Calculated properties

Pt₃TeSSe₄ (Cm, no. 8)
functional: r²SCAN+D3(BJ)
volume: 21.4 Å³/atom

ordered Na₀.₅Li₀.₅BaP (P-62m, no. 189)
functional: PET-OMat-S (machine-learned potential)
volume: 27.6 Å³/atom

WS2 (P63/mmc)
functional: LDA
volume: 17.1 Å³/atom
measured: volume = 17.68 Å³/atom (diffraction)

LiBe₂SiGe (P4/nmm, no. 129), (001)-plane biaxial strain: -1.5%
functional: PBE
volume: 13.9 Å³/atom

CO₂ (C2/c, no. 15)
functional: PBEsol
volume: 6.9 Å³/atom
measured: CO2 (Pa-3): volume = 14.82 Å³/atom (150 K, diffraction)

ordered NiSi₀.₇₅Ge₀.₂₅ (Pm, no. 6), uniaxial [100] strain of +3%
functional: PBE
volume: 12.7 Å³/atom

TiGeSi₂O₈ (Immm, no. 71)
functional: rigid-ion Morse (force field)
volume: 9.1 Å³/atom

InAl2As3 (P3m1), +2.4% uniaxial strain along [0001]
functional: LDA
volume: 24.2 Å³/atom

PdCo (R-3m)
functional: PBE
volume: 13.4 Å³/atom

ordered Mn₃Sn₀.₅Ge₀.₅C (P4/mmm, no. 123), uniaxial [001] strain of +1%
functional: PBE
volume: 11.5 Å³/atom

HfGeO₄ (I4₁/a, no. 88)
functional: PBE
volume: 10.7 Å³/atom
measured: volume = 10.34 Å³/atom (diffraction)

8H-ZnS (P6₃mc, no. 186), (0001)-plane biaxial strain: -1.5%
functional: Stillinger-Weber (force field)
volume: 19.5 Å³/atom
measured: unstrained ZnS (8-layer polytype, P63mc): volume = 19.71 Å³/atom (diffraction)

Nb₃Mo₃RhAl (Pmm2, no. 25)
functional: vdW-DF-C09
volume: 15.9 Å³/atom

Sc₂BiRuO₆ (R3, no. 146)
functional: PBEsol
volume: 12.1 Å³/atom

Ti₂MoCN₂ (P3m1, no. 156)
functional: PBEsol
volume: 9.6 Å³/atom

SrAgBi (P6₃/mmc, no. 194)
functional: PBE
volume: 31.0 Å³/atom
measured: volume = 29.10 Å³/atom (diffraction)